First-principles data

Crystal & Space group & System & Functional & Computed lowest direct bandgap [eV] & experiment \\
\hline
titanium nickel silicide (TiNiSi) & F-43m, No. 216 & external pressure of 15 GPa & HSE & 1.808 & - \\
zinc blende ZnS & F-43m, No. 216 & (001) in-plane biaxial strain of +3% & GGA-PBEsol & 1.846 & unstrained ZnS (zincblende, F-43m): band gap = 3.7 eV (300 K) \\
ordered Mg$_{0.5}$Zn$_{0.5}$O & P3m1, No. 156 & +1.5% biaxial strain in (0001), no Poisson relaxation & GGA-PBEsol & 1.665 & Mg0.5Zn0.5O (alloy, P63mc): band gap = 4.5 eV (film) \\
ordered Sc$_{0.25}$In$_{0.5}$Ga$_{0.25}$N & R-3m, No. 166 & - & AM05 & 1.321 & - \\
BeZnS2 & R3m & - & HSE06@PBE & 4.548 & - \\
zinc oxide (ZnO) & F-43m, No. 216 & -1.2% [110] uniaxial strain & GW (G0W0@PBE) & 1.794 & unstrained ZnO (zinc blende, F-43m): band gap = 3.27 eV \\
antifluorite Li$_{2}$Se & - & (111) in-plane biaxial strain of +1% & PBE+D3(BJ) & 3.583 & - \\
NaI & Fm-3m & at 2 GPa & HSE06@PBE & 4.972 & NaI (Fm-3m) at ambient pressure: band gap = 6.0 eV \\
delafossite CuAlO2 & R-3m & - & HSEsol & 3.925 & - \\
AlBNAs & R3m, No. 160 & external pressure of 4 GPa & rev-vdW-DF2 & 0.739 & - \\
HgF2 & Fm-3m & - & HSE06@PBE & 2.970 & - \\
zinc-blende CdS & F-43m & at 8 GPa & GW (G0W0@PBE) & 2.204 & CdS (sphalerite, F-43m) at ambient pressure: band gap = 2.42 eV (298 K) \\
rock salt MgO & - & shear strain of +1.5% between the [110] and [001] directions & GW (G0W0@PBE) & 7.106 & unstrained MgO (rock-salt, Fm-3m): band gap = 7.8 eV (approximate) \\
3C-GaP & - & external pressure of 1 GPa & HSE06@PBE & 2.911 & GaP (sphalerite, F-43m) at ambient pressure: smallest direct gap = 2.9 eV \\
ordered AlAs$_{0.5}$Sb$_{0.5}$ & P-4m2, No. 115 & +1.5% biaxial strain in (001), no Poisson relaxation & GGA-PBEsol & 0.618 & - \\
wurtzite GaN & P63mc & -2% uniaxial strain along [0001] & HSE06@PBE & 3.263 & unstrained GaN (P63mc): band gap = 3.39 eV (bulk) \\
Al$_{2}$InBN$_{4}$ & P-42m, No. 111 & -1% [001] uniaxial strain & PBE0@PBE & 3.915 & - \\
rock-salt BaTe & Fm-3m & -1% biaxial strain in the (110) plane & HSE06@PBE & 2.525 & - \\
half-Heusler NiHfSi & - & external pressure of 4 GPa & GGA-PBEsol & 1.056 & - \\
BeTe & F-43m & - & mBJ & 4.171 & smallest direct gap = 4.1 eV (zinc blende, 300 K, optical reflection) \\
wurtzite BN & - & external pressure of 6 GPa & GW (G0W0@PBE) & 10.33 & BN (hexagonal layered, P63/mmc): smallest direct gap = 6.36 eV (film, 300 K, photocurrent excitation spectroscopy) \\
strontium zinc nitride (Sr$_{2}$ZnN$_{2}$) & I4/mmm, No. 139 & (001) in-plane biaxial strain of +1.5% & RPBE & 0.955 & - \\
zinc blende BP & F-43m, No. 216 & -1% [111] uniaxial strain & GFN1-xTB (tight binding) & 3.101 & BP (F-43m): smallest direct gap = 4.25 eV (film, photo- and electroreflectance) \\
lithium antimonide (Li$_{3}$Sb) & Fm-3m, No. 225 & uniaxially strained by +1% along [111], zero transverse strain & HSE06@PBE & 2.943 & Li3Sb (Fm-3m): smallest direct gap = 3.1 eV (film, optical) \\
alpha-Li$_{2}$O & - & external pressure of 9 GPa & HSE06@PBE & 7.846 & - \\
perovskite MgKF$_{3}$ & Pm-3m, No. 221 & - & GW (G0W0@PBE) & 11.70 & - \\
antifluorite Rb$_{2}$Se & - & - & HSE06@PBE & 2.951 & - \\
GaBPSb & P3m1, No. 156 & - & WC & 0.805 & - \\
rutile MgF$_{2}$ & P4$_{2}$/mnm, No. 136 & - & GLLB-SC & 12.68 & band gap = 12.4 eV (reflectance) \\
GePbC2 & P-4m2 & - & LAK & 0.374 & - \\
BaCu2S2 & I4/mmm & - & GLLB-SC & 2.063 & BaCu2S2 (α, Pnma): band gap = 2.3 eV \\
cubic AlP & - & +2.4% [001] uniaxial strain & GGA-PBEsol & 3.006 & unstrained AlP (F-43m): smallest direct gap = 3.62 eV (experimental value from Madelung's handbook) \\